crystal	space group	system	functional	remark	result	lab value
CsCrSe2	R-3m	Vac_Se (q = 0) center, supercell of 52 atoms	DFT (r2SCAN)	-	mean outward NN displacement Δr around the defect 0.173 Å; maximum host-atom displacement Δr_max 0.174 Å	-
Ba2CuO3	Immm	-	TASK	-	DOS near EF (about ±0.4 eV) 0.121 states/eV per atom	-
Au2SnSb	R3m	-	hybrid DFT (HSE06)	-	computed bandgap 0.0 eV	-
TiNb2Ni3Cu3Al3	Imm2	-	BEEF-vdW	-	cell volume per atom 14 A^3/atom	-
Zr5Ru	C2/m	(100) surface plane, 20.5 Å thin film	DFT-LDA	-	computed bandgap 0.0 eV	-
Pt6Al5In3Si	R3	-	AM05	-	DOS near EF (about ±0.4 eV) 0.194 states/eV per atom; mixing energy relative to Pt6In8Si and Pt6Al8Si in the R-3 structure 44.21 meV per atom	-
BaSr2Zn	P4mm	(110) surface plane, 5.7 Å thin film	vdW-DF-cx	doubtful: it includes the strain energy of another functional's geometry	E_surf 0.7 J/m^2	-
monoclinic NaSbS2	C2/c	(001) surface, 5.7 Å film	HSEsol	-	computed direct gap Eg,dir 1.748 eV	NaSbS2 (alloy, Fm-3m): smallest direct gap = 2.0 eV (film, optical absorption)
Ti4Bi3Sb	R3	-	MS-PBEl	doubtful: it includes the strain energy of another functional's geometry	heat of formation -0.3 eV per atom	-
Y2Pt6Si	C2/m	(110) surface plane, 9.5 Å thin film	r2SCAN+SOC	doubtful: it includes the strain energy of another functional's geometry	E_surf 1.9 J/m^2	-
Mg4Ag5Bi	P4/mmm	(110) surface plane, 7.1 Å thin film	hybrid DFT (HSE06)	-	work function φ 4.0 eV	-
CdAs2	I4122	Zn_As center, 1 out of 16	DFT (r2SCAN)	-	lattice parameter a 8.065 Å; lattice constant c 4.751 Å; avg. dopant–NN distance (4 neighbors) 2.700 Å; ΔV_atom/V_atom 1.238 %	-